1. tetragonal CdZn<sub>4</sub>Se<sub>5</sub> (cadmium zinc selenide) (I-4m2, no. 119): Stillinger-Weber (force field) V/N 24 Å³/atom
2. orthorhombic MnFe<sub>2</sub> intermetallic (Fmmm, no. 69), -1.5% biaxial strain in the (001) plane: PBE V/N 11 Å³/atom
3. Ga3AlN4 (Pm), +1% biaxial strain in the (001) plane: PBEsol V/N 11 Å³/atom
4. rocksalt sodium bromide: PBEsol V/N 26 Å³/atom; vs measured: volume = 26.64 Å³/atom (diffraction)
5. rhombohedral Ta<sub>4</sub>MoC<sub>5</sub> (tantalum molybdenum carbide) (R-3m, no. 166): r2SCAN V/N 11 Å³/atom
6. trigonal InGaSSe (P3m1, no. 156), -1.2% biaxial strain in the (0001) plane: MACE-MPA-0+D3(BJ) (machine-learned potential) V/N 26 Å³/atom
7. hexagonal Pt<sub>4</sub>GeSi (P-6m2, no. 187): PBEsol V/N 15 Å³/atom
8. ScAu2CrO4 (P-3m1): MACE-MPA-0 (machine-learned potential) V/N 13 Å³/atom
9. orthorhombic TiHf<sub>2</sub>NbO<sub>8</sub> (titanium hafnium niobium oxide) (Cmm2, no. 35): r2SCAN V/N 12 Å³/atom
10. cubic CoAl<sub>3</sub> intermetallic (Pm-3m, no. 221), +1.2% uniaxial strain along [111]: EAM (force field) V/N 14 Å³/atom
11. orthorhombic PbSi<sub>3</sub>CGe<sub>3</sub> (Pmm2, no. 25): PET-OMat-S (machine-learned potential) V/N 21 Å³/atom
12. CdHgO2 (P4/mmm), +1.5% uniaxial strain along [100]: PBE V/N 14 Å³/atom; vs measured: unstrained CdHgO2 (C2/m): volume = 15.04 Å³/atom (diffraction)
13. orthorhombic TiNbRu<sub>2</sub> intermetallic (Pmma, no. 51), -2% biaxial strain in the (001) plane: PET-OMAD-S (machine-learned potential) V/N 15 Å³/atom
14. cubic RbKPtI<sub>6</sub> (rubidium potassium platinum iodide) (F-43m, no. 216): PBEsol V/N 38 Å³/atom
15. high quartz (silica), +2% uniaxial strain along [0001]: Tersoff (force field) V/N 14 Å³/atom; vs measured: unstrained SiO2 (P6222): volume = 13.23 Å³/atom (diffraction)
16. monoclinic LiGaVO<sub>4</sub> (lithium gallium vanadium oxide) (C2/c, no. 15): PBE+U V/N 11 Å³/atom
17. monoclinic SnGe<sub>3</sub>HfSiN<sub>8</sub> (Pm, no. 6): PBE V/N 14 Å³/atom
18. rhombohedral ZnNiO<sub>2</sub> (zinc nickel oxide) (R-3m, no. 166): PET-OMat-S (machine-learned potential) V/N 10 Å³/atom
19. SmMn4GeSi (Pnnm): PBE V/N 15 Å³/atom
20. BaPdO2 (P4/mmm): LDA V/N 15 Å³/atom
21. ZrSiO4 (Cm): rigid-ion Morse (force field) V/N 24 Å³/atom; vs measured: ZrSiO4 (I41/amd): volume = 10.95 Å³/atom (diffraction)
22. monoclinic TiWSn<sub>6</sub> intermetallic (C2/m, no. 12): PBE V/N 23 Å³/atom
23. BaZnOS (Cmcm), -2% uniaxial strain along [100]: r2SCAN V/N 19 Å³/atom; vs measured: unstrained BaZnOS (Cmcm): volume = 19.47 Å³/atom (240 K, diffraction)
24. cubic AuSn<sub>3</sub> intermetallic (Pm-3m, no. 221): PBEsol+D3 V/N 23 Å³/atom
25. rhombohedral NaLaS<sub>2</sub> (sodium lanthanum sulfide) (R-3m, no. 166): PBE V/N 26 Å³/atom
26. rutile tantalum dioxide, at 6 GPa: SCAN V/N 11 Å³/atom; vs measured: TaO2 (I41/a) at ambient pressure: volume = 11.31 Å³/atom (diffraction)
27. monoclinic IrPtNi<sub>2</sub>Si<sub>4</sub> (iridium platinum nickel silicide) (Pm, no. 6): PBEsol V/N 13 Å³/atom
28. MgLu2O4 (I4/mmm): r2SCAN V/N 11 Å³/atom
29. NiTi austenite: PET-OMat-S (machine-learned potential) V/N 14 Å³/atom; vs measured: NiTi (P21/m): volume = 13.73 Å³/atom (diffraction)
30. triclinic SnSiGe<sub>2</sub>O<sub>8</sub> (P-1, no. 2): BLYP V/N 10 Å³/atom
31. rhombohedral GaInO<sub>3</sub> (gallium indium oxide) (R3c, no. 161): MACE-MPA-0 (machine-learned potential) V/N 11 Å³/atom; vs measured: GaInO3 (P63/mmc): volume = 11.42 Å³/atom (diffraction)
32. monoclinic Fe<sub>3</sub>Li<sub>3</sub>Se<sub>4</sub> (iron lithium selenide) (Cm, no. 8): PBEsol (remark: not the ground state) V/N 19 Å³/atom